First-principles data

hafnium zirconium zinc nitride (Hf3ZrZn2N2) (space group Cm, #8) was studied in r2SCAN, where its ρ equals 10.50 g/cm^3, its ⟨d_NN⟩ equals 2.383 Å, its unit-cell parameter a equals 13.84 Å, its unit cell dimension b equals 3.236 Å, its unit-cell parameter c equals 5.596 Å and its lattice parameter β (conventional cell) equals 97.46 °.

Within r2SCAN, TlHg2AgSe2S2 (space group Cm, #8) is found to have a ρ of 7.050 g/cm^3, a ⟨d_NN⟩ of 2.568 Å, a unit-cell parameter a of 15.77 Å, a unit cell dimension b of 4.301 Å, a unit-cell parameter c of 7.340 Å and a lattice parameter β (conventional cell) of 117.7 °.

Within r2SCAN, the Ta-Hf-Mo-Rh compound TaHfMoRh (space group P4mm, #99) is found to have a ρ of 13.71 g/cm^3, a ⟨d_NN⟩ of 2.774 Å, a unit-cell parameter a of 3.241 Å, a unit-cell parameter c of 6.437 Å and an average distance from the Hf site to its 14 nearest neighbors of 3.003 Å.

Within HSE06, cesium potassium gold phosphide (CsKAuP) (space group P21/m, #11) is found to have a ρ of 5.147 g/cm^3, a ⟨d_NN⟩ of 2.942 Å, a unit-cell parameter a of 6.313 Å, a unit cell dimension b of 6.471 Å, a unit-cell parameter c of 6.665 Å and a lattice parameter β (conventional cell) of 108.6 °.

Sc6Si2Te3Se (space group C2) was studied in r2SCAN, where its ρ equals 4.725 g/cm^3, its ⟨d_NN⟩ equals 2.744 Å, its unit-cell parameter a equals 6.930 Å, its unit cell dimension b equals 12.23 Å, its unit-cell parameter c equals 6.924 Å and its lattice parameter β (conventional cell) equals 109.3 °.

BiKSTe (space group R3m, #160) was studied in PBEsol, where its ρ equals 5.461 g/cm^3, its ⟨d_NN⟩ equals 3.001 Å, its unit-cell parameter a equals 4.288 Å, its unit-cell parameter c equals 23.36 Å and its average distance from the K site to its 6 nearest neighbors equals 3.340 Å.

layered perovskite MgRb2F4 was studied in r2SCAN, where its ρ equals 3.999 g/cm^3, its ⟨d_NN⟩ equals 2.244 Å, its unit-cell parameter a equals 4.043 Å, its unit-cell parameter c equals 13.78 Å and its average distance from the Mg site to its 6 nearest neighbors equals 2.011 Å. Experiment gives it a = 4.055, c = 13.79 Å (K2NiF4 type).

Within r2SCAN, LiNCO (space group Cmcm, #63) is found to have a ρ of 1.883 g/cm^3, a ⟨d_NN⟩ of 1.460 Å, a unit-cell parameter a of 3.157 Å, a unit cell dimension b of 10.11 Å, a unit-cell parameter c of 5.412 Å and an average distance from the Li site to its 6 nearest neighbors of 2.240 Å.

ordered Hf0.75Zr0.25O2 (space group P1, #1) was studied in r2SCAN, where its ρ equals 9.330 g/cm^3, its ⟨d_NN⟩ equals 2.062 Å, its unit-cell parameter a equals 5.041 Å, its unit cell dimension b equals 5.069 Å, its unit-cell parameter c equals 5.256 Å and its mean Hf–neighbor distance (7 nearest neighbors) equals 2.149 Å.

Within r2SCAN, theta-Al2O3 is found to have a ρ of 3.621 g/cm^3, a ⟨d_NN⟩ of 1.785 Å, a unit-cell parameter a of 11.80 Å, a unit cell dimension b of 2.909 Å, a unit-cell parameter c of 5.619 Å and a lattice parameter β (conventional cell) of 104.1 °. Experimentally, Al2O3 (C2/m) has a density of 3.69 g/cm³ (θ) and a = 11.86, c = 5.63 Å (powder, X-ray diffraction, on the paper's own axes).

hafnium zirconium titanium telluride (HfZrTiTe6) (space group P312, #149) was studied in r2SCAN+D3(BJ), where its ρ equals 6.769 g/cm^3, its ⟨d_NN⟩ equals 2.817 Å, its unit-cell parameter a equals 6.783 Å, its unit-cell parameter c equals 6.668 Å and its mean Te–neighbor distance (3 nearest neighbors) equals 2.850 Å.

MgZn2Se3 (space group P63mc) was studied in r2SCAN, where its ρ equals 4.537 g/cm^3, its ⟨d_NN⟩ equals 2.472 Å, its unit-cell parameter a equals 4.065 Å, its unit-cell parameter c equals 20.05 Å and its average distance from the Zn site to its 4 nearest neighbors equals 2.474 Å.

Within HSE06, copper aluminum gallium sulfide (Cu2AlGaS4) (space group I-4, #82) is found to have a ρ of 3.884 g/cm^3, a ⟨d_NN⟩ of 2.284 Å, a unit-cell parameter a of 5.354 Å, a unit-cell parameter c of 10.50 Å and an average distance from the S site to its 4 nearest neighbors of 2.304 Å.

the La-Ni-Sn compound La2NiSn (space group R3m, #160) was studied in r2SCAN, where its ρ equals 7.432 g/cm^3, its ⟨d_NN⟩ equals 2.890 Å, its unit-cell parameter a equals 4.570 Å, its unit-cell parameter c equals 16.87 Å and its average distance from the Ni site to its 3 nearest neighbors equals 2.670 Å.

Zn2MgSeTeS (space group Cm, #8) was studied in PBEsol, where its ρ equals 4.493 g/cm^3, its ⟨d_NN⟩ equals 2.438 Å, its unit-cell parameter a equals 21.28 Å, its unit cell dimension b equals 4.092 Å, its unit-cell parameter c equals 7.075 Å and its lattice parameter β (conventional cell) equals 109.1 °.

Within PBEsol, Ca2SiSe5 (space group Cm, #8) is found to have a ρ of 4.101 g/cm^3, a ⟨d_NN⟩ of 2.451 Å, a unit-cell parameter a of 8.086 Å, a unit cell dimension b of 9.896 Å, a unit-cell parameter c of 5.462 Å and a lattice parameter β (conventional cell) of 111.2 °.

Al4In2P3Sb3 (space group P3m1, #156) was studied in r2SCAN, where its ρ equals 4.146 g/cm^3, its ⟨d_NN⟩ equals 2.486 Å, its unit-cell parameter a equals 4.223 Å, its unit-cell parameter c equals 20.63 Å and its average distance from the Al site to its 4 nearest neighbors equals 2.558 Å.

magnesium scandium oxide (MgSc2O4) (space group R3m, #160) was studied in r2SCAN, where its ρ equals 3.568 g/cm^3, its ⟨d_NN⟩ equals 2.034 Å, its unit-cell parameter a equals 6.206 Å, its unit-cell parameter c equals 14.92 Å and its average first-shell bond length around the Sc site equals 2.092 Å.

Within r2SCAN, AgLi2PSe3S (space group Cm, #8) is found to have a ρ of 3.918 g/cm^3, a ⟨d_NN⟩ of 2.279 Å, a unit-cell parameter a of 8.195 Å, a unit cell dimension b of 8.257 Å, a unit-cell parameter c of 6.652 Å and a lattice parameter β (conventional cell) of 127.4 °.

magnesium mercury manganese telluride (MgHg2MnTe4) (space group P-4m2, #115) was studied in HSE06 (remark: not the ground state), where its ρ equals 6.006 g/cm^3, its ⟨d_NN⟩ equals 2.797 Å, its unit-cell parameter a equals 4.611 Å, its unit-cell parameter c equals 12.88 Å and its average distance from the Mn site to its 4 nearest neighbors equals 2.769 Å.

Sr3CaH8 (space group I4/mmm) was studied in HSE06, where its ρ equals 2.720 g/cm^3, its ⟨d_NN⟩ equals 2.444 Å, its unit-cell parameter a equals 5.750 Å, its unit-cell parameter c equals 11.49 Å and its average distance from the H site to its 10 nearest neighbors equals 2.720 Å.

the Y-Sc-Au-Ga compound YScAu2Ga2 (space group P-3m1, #164) was studied in r2SCAN, where its ρ equals 9.446 g/cm^3, its ⟨d_NN⟩ equals 2.733 Å, its unit-cell parameter a equals 4.433 Å, its unit-cell parameter c equals 6.893 Å and its average distance from the Au site to its 3 nearest neighbors equals 2.559 Å.

Within r2SCAN, Ag3Sc2Au2Zn (space group P-4m2) is found to have a ρ of 10.22 g/cm^3, a ⟨d_NN⟩ of 2.873 Å, a unit-cell parameter a of 4.251 Å, a unit-cell parameter c of 7.843 Å and an average distance from the Ag site to its 14 nearest neighbors of 3.076 Å.

Within r2SCAN, barium lutetium selenide (BaLu2Se4) (space group Fd-3m, #227) is found to have a ρ of 5.842 g/cm^3, a ⟨d_NN⟩ of 2.874 Å, a unit-cell parameter a of 12.22 Å and an average distance from the Se site to its 4 nearest neighbors of 2.895 Å. When BaLu2Se4 (CaFe2O4 type, Pnma) is measured, the density is 6.97 g/cm³ (X-ray).

ruthenium silicide (Ru2Si) (space group Fm-3m, #225) was studied in PBEsol, where its ρ equals 8.858 g/cm^3, its ⟨d_NN⟩ equals 2.411 Å, its unit-cell parameter a equals 5.568 Å and its average distance from the Ru site to its 10 nearest neighbors equals 2.635 Å. Experimentally, Ru2Si (orthorhombic, Pnma) has a density of 9.75 g/cm³.

tin carbide (Sn7C) (space group Pm, #6) was studied in r2SCAN, where its ρ equals 5.902 g/cm^3, its ⟨d_NN⟩ equals 2.527 Å, its unit-cell parameter a equals 7.214 Å, its unit cell dimension b equals 4.329 Å, its unit-cell parameter c equals 7.595 Å and its lattice parameter β (conventional cell) equals 90.34 °.

SnGeIn2S5 (space group R3m) was studied in rVV10, where its ρ equals 4.517 g/cm^3, its ⟨d_NN⟩ equals 2.621 Å, its unit-cell parameter a equals 3.884 Å, its unit-cell parameter c equals 49.07 Å and its average distance from the In site to its 6 nearest neighbors equals 2.728 Å.

Within r2SCAN, LaLu4AgS8 (space group R3m) is found to have a ρ of 5.617 g/cm^3, a ⟨d_NN⟩ of 2.608 Å, a unit-cell parameter a of 7.853 Å, a unit-cell parameter c of 19.98 Å and an average first-shell bond length around the Lu site of 2.672 Å.

Within HSE06, MgCu2Ga2S5 (space group Cm) is found to have a ρ of 3.807 g/cm^3, a ⟨d_NN⟩ of 2.296 Å, a unit-cell parameter a of 19.81 Å, a unit cell dimension b of 3.787 Å, a unit-cell parameter c of 5.453 Å and a lattice parameter β (conventional cell) of 105.8 °.

BiYNa2TeSe3 (space group Pm, #6) was studied in HSE06, where its ρ equals 5.277 g/cm^3, its ⟨d_NN⟩ equals 2.926 Å, its unit-cell parameter a equals 7.366 Å, its unit cell dimension b equals 4.224 Å, its unit-cell parameter c equals 7.560 Å and its lattice parameter β (conventional cell) equals 108.6 °.

Within r2SCAN, MgCu2GeTe4 (space group I-42m) is found to have a ρ of 5.358 g/cm^3, a ⟨d_NN⟩ of 2.611 Å, a unit-cell parameter a of 6.167 Å, a unit-cell parameter c of 11.97 Å and a mean Te–neighbor distance (4 nearest neighbors) of 2.648 Å.

Within HSE06, Ga2Si2O7 (space group C2/m, #12) is found to have a ρ of 4.463 g/cm^3, a ⟨d_NN⟩ of 1.673 Å, a unit-cell parameter a of 6.269 Å, a unit cell dimension b of 8.092 Å, a unit-cell parameter c of 4.672 Å and a lattice parameter β (conventional cell) of 105.0 °.